Co3Mn8Nb [P3m1]
functional: PBEsol
volume: 11.1 Å³/atom

rocksalt neptunium monosulfide, (001) biaxial strain, ε = +2.4%
functional: HSE12s
remark: doubtful: the cells may be in different spin or electronic states, so their differences needn't come from the stated change
volume: 22.6 Å³/atom

CdMg7O8 [R-3m]
functional: MACE-MPA-0 (machine-learned potential)
volume: 10.1 Å³/atom

zirconium dodecaboride [Fm-3m], (111) biaxial strain, ε = -1.2%
functional: HSE06
volume: 7.5 Å³/atom
measured: unstrained ZrB12 (Fm-3m): volume = 7.82 Å³/atom (293 K, diffraction)

AlInCaSe4 [I-4]
functional: HSE06
volume: 29.9 Å³/atom

PAt3 [R-3], (0001) biaxial strain, ε = +0.75%
functional: HSE06+D3(BJ)
volume: 37.1 Å³/atom

Al2NiNd [Cmcm], under uniaxial strain of -1% in the [001] direction
functional: PBEsol
volume: 18.2 Å³/atom

C18Br2F10N2S2 [P21/c], at p = 4 GPa
functional: rVV10
volume: 12.0 Å³/atom
measured: C18Br2F10N2S2 (P21/c) at ambient pressure: volume = 14.10 Å³/atom (110 K, diffraction)

Cu4Cl2IBr [I-4]
functional: HSE06
volume: 23.0 Å³/atom

Al3Ni4Ta [P4/mmm]
functional: r2SCAN
volume: 12.3 Å³/atom

C10H8Br2Fe [P21]
functional: HSE06+D3(BJ)
volume: 11.5 Å³/atom
measured: volume = 11.53 Å³/atom (100 K, diffraction)

lithium orthoantimonate [P-43n]
functional: r2SCAN
volume: 10.9 Å³/atom
measured: Li3SbO4 (P2/c): volume = 9.49 Å³/atom (293 K, diffraction)

ZnAg2S2 [P21/c]
functional: PBEsol
volume: 18.4 Å³/atom

Bi2Ir2O7 [Fd-3m], -0.8% uniaxial strain along [111]
functional: PET-MAD-S 1.6 (machine-learned potential)
volume: 12.6 Å³/atom

Ti8W [I4/mmm]
functional: PET-OMat-S (machine-learned potential)
volume: 17.1 Å³/atom

MgCd4Zn2Te7 [Imm2], -2% uniaxial strain along [100]
functional: PET-MAD-S 1.6 (machine-learned potential)
volume: 32.7 Å³/atom

Ni9Co2Fe [P4/mmm], at p = 4 GPa
functional: optPBE-vdW
volume: 10.8 Å³/atom

TaLaN2O [Fmmm], Fmmm input geometry
functional: r2SCAN
volume: 13.2 Å³/atom

Cu7Ir [P4/mmm]
functional: PBEsol
volume: 11.8 Å³/atom

AlPdMg2 [P4/mmm]
functional: mBEEF
volume: 16.7 Å³/atom

Al3CoAg2 [P4/mmm]
functional: MACE-MPA-0 (machine-learned potential)
volume: 14.7 Å³/atom

Nb10Ta [C2/m], at p = 5 GPa
functional: PBEsol
volume: 17.0 Å³/atom

carbon diselenide [P42/mnm], at p = 4 GPa
functional: optB88-vdW
volume: 23.0 Å³/atom

AuBe5-type Ni5U, (001) biaxial strain, ε = +1%
functional: MACE-MPA-0 (machine-learned potential)
volume: 13.1 Å³/atom